We ran LDA on zinc-blende InP and found that its bulk modulus is 71 GPa. Experimentally, it has a bulk modulus of 72.7 GPa.
When ScInAlN3 (space group P3m1) is calculated with GGA-PBE, the bulk modulus is 197 GPa.
We ran PET-OMat-S (machine-learned potential) on AuCu4Al5 (space group Cm) and found that its bulk modulus is 108 GPa.
We ran GGA-PBEsol on CdHgZn2S4 (space group Cm) and found that its bulk modulus is 67 GPa.
We ran r2SCAN+rVV10 on SnPb3Te4 (space group Pm-3m) and found that its bulk modulus is 45 GPa.
We ran PET-OMAD-S (machine-learned potential) on La2Au6SnSiAl2 (space group C2/m) and found that its bulk modulus is 103 GPa.
When Sn3PbSeS3 (space group P4/mmm) is calculated with GGA-PBEsol, the bulk modulus is 61 GPa.
When Cd5SSe2Te2 (space group R3m) is calculated with Stillinger-Weber (force field), the bulk modulus is 49 GPa.
We ran GGA-PBEsol on InTe (space group I4/mcm) and found that its bulk modulus is 28 GPa. Experiment gives InTe (I4/mcm) a bulk modulus of 28.7 GPa (high-pressure diffraction).
When Ta2NbCN2 (space group Amm2) is calculated with PET-MAD-S 1.6 (machine-learned potential), the bulk modulus is 271 GPa.
We ran PET-MAD-S 1.6 (machine-learned potential) on Ti3VWSi3 (space group P6322) and found that its bulk modulus is 164 GPa.
We ran RPBE on Rb2CdHgF6 (space group Fm-3m) and found that its bulk modulus is 56 GPa.
We ran EAM (force field) on CoCu (space group P-6m2) and found that its bulk modulus is 141 GPa.
We ran MACE-MPA-0 (machine-learned potential) on ZrTiMoN3 (space group Pm) and found that its bulk modulus is 247 GPa.
We ran MACE-MPA-0 (machine-learned potential) on ordered Sn0.25Si0.75 (space group Fmm2) and found that its bulk modulus is 59 GPa.
When ZnAlGaSe4 (space group I-4) is calculated with SevenNet-0 (machine-learned potential), the bulk modulus is 37 GPa.
We ran LDA on Cd3HgSTe3 (space group P3m1) and found that its bulk modulus is 48 GPa.
We ran MACE-MPA-0 (machine-learned potential) on TaNb3V2N6 (space group P3m1) and found that its bulk modulus is 331 GPa.
We ran PET-OMat-S (machine-learned potential) on ordered GaSb0.25As0.75 (space group P-43m) and found that its bulk modulus is 54 GPa.
We ran LDA on ordered CaTe0.75Se0.25 (space group Pm-3m) and found that its bulk modulus is 47 GPa.
When In5P4As (space group R3m) is calculated with PET-OMat-S (machine-learned potential), the bulk modulus is 56 GPa.
We ran MACE-MPA-0 (machine-learned potential) on TaNbAsP (space group Pmm2) and found that its bulk modulus is 199 GPa.
We ran GGA-PBEsol on Ti2ZrCN2 (space group I4/mmm) and found that its bulk modulus is 266 GPa.
We ran MACE-MPA-0 (machine-learned potential) on TiTaO4 (space group I-4m2) and found that its bulk modulus is 124 GPa.
We ran PBE+D3(BJ) on Ge2CO2 (space group I-4m2) and found that its bulk modulus is 66 GPa.
When WSiC2 (space group P63mc) is calculated with PET-OMAD-S (machine-learned potential), the bulk modulus is 225 GPa.
We ran PET-MAD-S 1.6 (machine-learned potential) on TiMoN (space group I-4m2) and found that its bulk modulus is 237 GPa.
We ran MACE-MPA-0 (machine-learned potential) on Ni2Au (space group C2/m) and found that its bulk modulus is 157 GPa.
We ran SevenNet-0 (machine-learned potential) on Ta2WSi6 (space group C222) and found that its bulk modulus is 194 GPa.
We ran SevenNet-l3i5 (machine-learned potential) on HfIr3Co3As4 (space group Amm2) and found that its bulk modulus is 210 GPa.
We ran GGA-PBEsol on Cs2LiGaH5F (space group Cm) and found that its bulk modulus is 15 GPa.
We ran SevenNet-0 (machine-learned potential) on W3Fe3Ge2 (space group Pmmm) (remark: doubtful: it relaxed to a cell whose proportions differ from the given one's by over 8%) and found that its bulk modulus is 220 GPa.